Computed values

At the GGA-PBEsol level, Hf$_4$AlSiC$_2$ (space group P$\bar{6}$m2, #187) (constrained to the Ti$_4$AlSiC$_2$ lattice) shows an intrinsic resistivity at 300 K of 14.7 μΩ cm.

At the rev-vdW-DF2 level, Cs2Ta2TeSSe4 (space group P1) (lattice fixed to that of Cs2V2TeSSe4) shows a calculated bandgap of 0.00 eV.

At the optB86b-vdW level, Nb2TiMo (space group Fm-3m) shows a calculated bandgap of 0.00 eV.

According to r²SCAN, Sc$_2$AlN$_3$ (space group Immm, #71) (under an applied pressure of 5 GPa) has a softest optical mode frequency at q = 0 (negative if unstable) of 102.3 cm^-1.

At the GGA-PBEsol level, silver gallium selenide (space group P$\bar{4}$m2, #115) shows an atomic volume of 24.3 A^3/atom. In experiments on AgGaSe2 (I-42d), the volume is 24.26 Å³/atom (diffraction).

According to SevenNet-l3i5 (machine-learned potential), RbClF2 (space group R-3m) (remark: doubtful: it relaxed to a cell whose proportions differ from the given one's by over 8%) has a softest optical mode frequency at q = 0 (negative if unstable) of 47.89 cm^-1.

According to vdW-DF2, Zn2Cd3SSe4 (space group Imm2) has an atomic volume of 28.9 A^3/atom.

At the r²SCAN level, Pb$_2$GeS$_2$Se (space group I4/mmm, #139) (constrained to the Pb$_2$SnS$_2$Se lattice) shows a calculated bandgap of 0.82 eV.

At the LDA level, cubic diamond (carbon) (ε$_{biax}$ = -2.4% in the (110) plane) shows an E(ε) − E(0) of 27.55 meV/atom and a mean in-plane normal stress in the tension-positive convention of -34.28 GPa.

According to r²SCAN+rVV10+SOC, V$_3$B$_4$ (space group Immm, #71) has an atomic volume of 8.4 A^3/atom. In experiments on V3B4 (Immm), the volume is 8.62 Å³/atom (295 K, diffraction).

At the HSE12s level, VGaF$_6$ (space group R$\bar{3}$, #148) (ε$_{biax}$ = +2.25% in the (0001) plane) shows a softest optical mode frequency at q = 0 (negative if unstable) of 67.96 cm^-1.

According to revTPSS, Ta$_2$BP (space group P6$_3$/mmc, #194) has a ΔE$_f$ of -0.89 eV per atom.

At the LDA level, 2H-silver (ε$_{biax}$ = +2% in the (11$\bar{2}$0) plane) (remark: without LO-TO splitting) shows a top zone-centre optical mode of 180 cm^-1.

At the r²SCAN+rVV10 level, PdNiGa (space group P4/nmm, #129) shows an electronic density of states near the Fermi level (within about 0.2 eV) of 0.488 states/eV per atom.

According to r²SCAN, zinc metasilicate (space group R3c, #161) has a softest optical mode frequency at q = 0 (negative if unstable) of 103.7 cm^-1 and a κ$_L$ (⊥ c, 300 K) of 10.67 W m⁻¹ K⁻¹.

According to N12, ordered In$_{0.6}$Ga$_{0.4}$As (space group R3m, #160) (ε$_{biax}$ = +1.5% in the (0001) plane) has an E(ε) − E(0) of 4.160 meV/atom and a mean in-plane normal stress in the tension-positive convention of 1.772 GPa.

At the HLE17 level, Cs$_3$NbSeTe$_3$ (space group R3m, #160) shows an electron effective mass m* of 1.53 m_e.

At the LDA level, LiYS2 (space group I-42d) shows an electron effective mass m* of 0.81 m_e.

At the r²SCAN level, ZnCd$_2$HgS$_4$ (space group P$\bar{4}$2m, #111) shows a ΔE$_f$ of -0.71 eV per atom.

According to r²SCAN, ZrTiZn (space group I4mm) has a ρ of 6.203 g cm⁻³, a nearest-neighbor distance averaged over all atoms of 2.803 Å, an a-axis lattice constant of 3.165 Å, a lattice parameter c of 10.93 Å and an average Zn-site bond length (13 nearest neighbors) of 2.994 Å.

According to HSE, Zr2CS MAX phase (space group P63/mmc) has a calculated bandgap of 0.00 eV. In the lab, Zr2CS (P63/mmc) shows a band gap of 0 eV (211 MAX phase, hexagonal, metallic, no gap).

At the PET-OMat-S+D3(BJ) (machine-learned potential) level, ordered CdS$_{0.75}$Te$_{0.25}$ (space group Pm, #6) shows an incompressibility of 53 GPa.

According to Stillinger-Weber (force field), zinc selenide (space group P3m1, #156) (ε$_{biax}$ = +2% in the (0001) plane) has an atomic volume of 23.3 A^3/atom. Experiment gives unstrained ZnSe (F-43m) a volume of 22.76 Å³/atom (diffraction).

At the r²SCAN level, CdAlAsSe (space group R3m, #160) shows a ρ of 4.794 g cm⁻³, a nearest-neighbor distance averaged over all atoms of 2.483 Å, an a-axis lattice constant of 4.121 Å, a lattice parameter c of 20.73 Å and an average Al-site bond length (4 nearest neighbors) of 2.471 Å.